Benchmark for Dy2Hf2Mo7O28 (C2/c)

Volume. In the lab it is 16.45 Å³/atom (diffraction). Calculations give 16.7 Å³/atom with DFT-r2SCAN.